Calculated properties

GaP with 1×10¹³ cm⁻³ Mg at +0.5% strain
functional: VASP (PBEsol)
remark: the next with an even envelope
spacing to the next energy level: 26.2 meV

calcium titanium bromide CaTiBr$_6$ (space group C2)
functional: rev-vdW-DF2
formation enthalpy: -1.50 eV atom⁻¹

InO(OH) (space group Pmn2$_1$)
functional: r²SCAN
electronic part of the relative permittivity (ε$_{el}$): 3.85
frequency of the lowest-lying optic mode at the zone centre: 106 cm⁻¹
highest zone-centre vibrational frequency including the LO shift: 2818 cm⁻¹

LuTaOs2 (space group Fm-3m), (111) surface
functional: r²SCAN
specific surface energy: 2.85 J m-2

(H$_3$O)Cl (space group R3m)
functional: r²SCAN+rVV10
net spin moment: 0.00 μB per atom

calcite-type ZnCO$_3$
functional: r²SCAN
ρ: 4.46 g/cm^3
energy relative to the most stable decomposition products: -101 meV per atom
cohesive energy: 5.10 eV atom⁻¹
observed: density = 4.3 g/cm³ (smithsonite, single crystal, specific gravity)

titanium niobium germanide Ti$_2$Nb$_3$Ge$_3$ (space group P3)
functional: LDA
net spin moment: 0.00 μB per atom

Sr-doped Ga$_{26}$In$_{10}$N$_{36}$ layer with a thickness of 20 nm
functional: VASP (PBE+U)
level position in the gap, E$_t$ − E$_{VBM}$: 0.7844 eV
electron capture barrier height: 0.556 eV
log10(τ$_{SRH}$): -3.71 s

praseodymium nickel mercury hydride PrNiHgH$_2$ (space group P6$_3$/mmc)
functional: r²SCAN
V/N: 14.3 Å³/atom

lanthanum copper carbide LaCuC (space group C2/m), (11-2) facet
functional: r²SCAN
work function: 2.82 eV

La2RhSi2 (space group C2/m), (20-1) surface
functional: r²SCAN
specific surface energy: 0.66 J m-2

lead fluoride PbF$_4$ (space group I4$_1$/amd), (101) facet
functional: band alignment in G0W0 (on r²SCAN's bands)
E$_{vac}$ − E$_{VBM}$ at the G0W0 level: 12.18 eV
one-shot GW electron affinity at the most stable facet: 8.27 eV

lead copper oxide PbCu$_2$O$_2$ (space group C2/c)
functional: HSE06
calculated smallest direct band-gap energy E$_g$,dir: 1.72 eV
observed: band gap = 1.7 eV (powder, optical measurement)

HfO2: polar orthorhombic HfO2 with 2 Si added, and 2 Hf and 1 O removed, in charge state +2, structure ce8278
functional: our DFT code (PBEsol)
ΔE vs. initial structure: -0.33 eV

fluorite-type SrCl$_2$
functional: HSE06
calculated smallest direct band-gap energy E$_g$,dir: 6.82 eV
observed: band gap = 7.5 eV (Cl K and L2)

BaSiAs2 (space group I-42d)
functional: r²SCAN
ρ: 4.81 g/cm^3
cohesive energy: 3.90 eV atom⁻¹